First-principles data

With PBE, we obtain for hexagonal CuScO2 in P-6m2, No. 187 a volume per atom of 12.6 Å^3/atom. Experimentally, CuScO2 (P63/mmc) has a volume of 12.77 Å³/atom (100 K, diffraction). Calculations on monoclinic CoZn2Sb2O8 in C2/c, No. 15 with r2SCAN yield a magnetic moment per atom of 0.23 μB per atom. With SevenNet-0 (machine-learned potential), we obtain for tetragonal BaSrNb2O6 in P4/mmm, No. 123 a min. optical phonon freq. at Γ (imag. as negative) of 61.32 1/cm. With PBEsol, we obtain for orthorhombic MoFe2B4 in Immm, No. 71 (-1.5% [010] uniaxial strain, lateral dimensions fixed) a N(E) within ~0.2 eV of EF of 0.545 states/eV per atom, a spin polarization near the Fermi level of -64.62 %, a largest local spin magnetic moment μ_spin of 0.729 μ_B, an E_strained − E_unstrained of 3.032 meV atom⁻¹ and a longitudinal stress in uniaxial tension (+) or compression (−) of -7.337 GPa. Calculations on hexagonal LiBaAs in P-6m2, No. 187 ((0001) plane strained biaxially by +2.4%) with PBE yield a unit cell dimension a of 4.659 Å, a c of 4.588 Å, a ρ_calc of 4.220 g/cm³, an average nearest-neighbor distance of 2.972 Å, a minimum first-shell coordination distance d_min of Ba of 3.535 Å and a largest Ba–ligand distance in the first coordination shell of 3.535 Å. With PBE, we obtain for trigonal ordered Ta0.5Nb0.5N in P3m1, No. 156 a ΔHf of -0.76 eV/atom. With PBE+D3(BJ), we obtain for 1T-HfSe2 in P-3m1, No. 164 ((0001) plane strained biaxially by +3%) (remark: without LO-TO splitting) a highest-frequency Γ mode without LO–TO splitting of 205 1/cm. With PBE+D3(BJ), we obtain for 6H-SiC in P63mc, No. 186 (P63mc starting geometry (form 2)) a calculated band-gap energy of 2.01 eV. In the lab, it shows a band gap of 3.0 eV (6H, indirect). With PBEsol, we obtain for tetragonal Tl2PbSnI6 in P4/mmm, No. 123 (remark: doubtful: it includes the strain energy of another functional's geometry) a ΔHf of -0.58 eV/atom. With PBEsol, we obtain for rhombohedral CrTiN2 in R-3m, No. 166 a ρ_calc of 6.004 g/cm³, an average nearest-neighbor distance of 2.059 Å, a unit cell dimension a of 2.978 Å, a c of 13.81 Å and an average Ti-site bond length (6 nearest neighbors) of 2.090 Å. Calculations on orthorhombic BaCaCu2Si2 in Pmm2, No. 25 with PBEsol yield a volume per atom of 22.2 Å^3/atom. Calculations on orthorhombic Sn2SiGeS8 in Pmmm, No. 47 with MACE-MPA-0 (machine-learned potential) yield a ΔHf of -0.12 eV/atom.